DFT results

Formula & Space group & System & observed & Functional & Remark & Result \\
\hline
PdNi & Pm-3m & 1.5 GPa & - & PBEsol & - & a-axis length 2.927 Å; volumetric mass density 10.93 g/cm³; average distance from each atom to its closest neighbor 2.535 Å; mean bond length between the Pd site and its 8 nearest neighbours 2.535 Å \\
Nb2W5 & C2/m & -1.5% biaxial strain in the (010) plane & - & PBEsol & - & a-axis length 9.403 Å; unit cell dimension b 4.564 Å; lattice parameter c 5.201 Å; volumetric mass density 16.53 g/cm³; average distance from each atom to its closest neighbor 2.706 Å; distance from niobium to the closest atom in its first coordination shell 2.716 Å \\
CrBr₂ & C2/m & 1.5 GPa & CrBr2 (monoclinic ribbon-chain layered, distorted CdI2-type, C2/m): a = 7.099 Å (single crystal, 100 K, single-crystal XRD, on the paper's own axes); CrBr2 (monoclinic, C2/m) at ambient pressure: density = 4.356 g/cm³ (directly observed density) & rVV10 & not the ground state & a-axis length 7.069 Å; unit cell dimension b 3.646 Å; lattice parameter c 5.952 Å; volumetric mass density 4.601 g/cm³; average distance from each atom to its closest neighbor 2.548 Å; distance from bromine to the closest atom in its first coordination shell 2.548 Å \\
ZnSnO2 & P4/nmm & at 8 GPa & - & rev-vdW-DF2 & - & a-axis length 3.886 Å; lattice parameter c 8.150 Å; volumetric mass density 5.830 g/cm³; average distance from each atom to its closest neighbor 2.104 Å; distance from tin to the closest atom in its first coordination shell 2.232 Å; distance from Sn to its farthest first-shell neighbor 2.232 Å \\
trirutile Ta₂MgO₆ & - & uniaxial strain ε = +2.4% along [001] & unstrained Ta2MgO6 (trirutile, P42/mnm): a = 4.713, c = 9.187 Å & PBEsol & - & a-axis length 4.695 Å; lattice parameter c 9.401 Å; volumetric mass density 7.727 g/cm³; average distance from each atom to its closest neighbor 1.997 Å; distance from tantalum to the closest atom in its first coordination shell 1.983 Å; distance from Ta to its farthest first-shell neighbor 2.009 Å \\
alpha′-InAg₃ & Pm-3m & 20 GPa & InAg3 (Pm-3m) at ambient pressure: a = 4.144 Å (diffraction) & PBEsol & - & a-axis length 3.961 Å; volumetric mass density 11.72 g/cm³; average distance from each atom to its closest neighbor 2.801 Å; distance from silver to the closest atom in its first coordination shell 2.801 Å; distance from Ag to its farthest first-shell neighbor 2.801 Å; volume strain ε_V -12.44 % \\
ReMo₂WS₈ & Pmm2 & uniaxial strain ε = -1.5% along [001] & - & PBE+D3(BJ) & - & a-axis length 3.148 Å; unit cell dimension b 12.09 Å; lattice parameter c 5.375 Å; volumetric mass density 6.643 g/cm³; average distance from each atom to its closest neighbor 2.389 Å; distance from tungsten to the closest atom in its first coordination shell 2.390 Å \\
ordered W₀.₂₅Mo₀.₇₅SSe & Cm & uniaxial strain ε = +4.5% along [001] & - & PBE+D3(BJ) & - & a-axis length 25.38 Å; unit cell dimension b 3.189 Å; lattice parameter c 5.810 Å; volumetric mass density 6.623 g/cm³; average distance from each atom to its closest neighbor 2.450 Å; distance from tungsten to the closest atom in its first coordination shell 2.423 Å \\
ZnHg₁₀GdBa₂ & Immm & - & - & PBE+U & - & a-axis length 4.898 Å; unit cell dimension b 11.33 Å; lattice parameter c 14.09 Å \\
Co2ZrSi2 & I4/mmm & -1.5% biaxial strain in the (001) plane & - & PBEsol & - & a-axis length 3.647 Å; lattice parameter c 9.691 Å; volumetric mass density 6.832 g/cm³; average distance from each atom to its closest neighbor 2.335 Å; distance from cobalt to the closest atom in its first coordination shell 2.210 Å; distance from Co to its farthest first-shell neighbor 2.210 Å \\
ordered CuS₀.₅Se₀.₅ & P-6m2 & 6 GPa & - & PBE & - & a-axis length 3.854 Å; lattice parameter c 16.57 Å; volumetric mass density 5.565 g/cm³; average distance from each atom to its closest neighbor 2.265 Å; distance from copper to the closest atom in its first coordination shell 2.225 Å; distance from Cu to its farthest first-shell neighbor 2.415 Å \\
MgSiPAs & R3m & - & - & PBEsol & - & a-axis length 3.894 Å; lattice parameter c 20.28 Å; volumetric mass density 2.961 g/cm³; average distance from each atom to its closest neighbor 2.349 Å; distance from phosphorus to the closest atom in its first coordination shell 2.410 Å; distance from P to its farthest first-shell neighbor 2.582 Å \\
SrGa2 & P6/mmm & +1.6% uniaxial strain along [1-100] & unstrained SrGa2 (AlB2 type, P6/mmm): a = 4.344, c = 4.732 Å & PBEsol & - & a-axis length 4.364 Å; lattice parameter c 4.693 Å; volumetric mass density 4.918 g/cm³; average distance from each atom to its closest neighbor 2.809 Å; distance from gallium to the closest atom in its first coordination shell 2.502 Å; distance from Ga to its farthest first-shell neighbor 2.519 Å \\
PbB₂GeO₆ & R-3 & - & - & PBEsol & - & a-axis length 4.806 Å; lattice parameter c 16.55 Å; volumetric mass density 5.982 g/cm³; average distance from each atom to its closest neighbor 1.550 Å; distance from boron to the closest atom in its first coordination shell 1.381 Å; distance from B to its farthest first-shell neighbor 1.381 Å \\
AlGa₅As₆ & Cm & - & - & PBEsol & - & a-axis length 20.89 Å; unit cell dimension b 4.028 Å; lattice parameter c 6.963 Å; volumetric mass density 4.960 g/cm³; average distance from each atom to its closest neighbor 2.462 Å; β (conventional cell) 109.4 ° \\
Bi2Sb2Se3Te3 & Pm & -1% biaxial strain in the (001) plane & - & PBE+D3(BJ) & - & a-axis length 7.212 Å; unit cell dimension b 4.159 Å; lattice parameter c 10.24 Å; volumetric mass density 7.129 g/cm³; average distance from each atom to its closest neighbor 2.903 Å; distance from bismuth to the closest atom in its first coordination shell 2.868 Å \\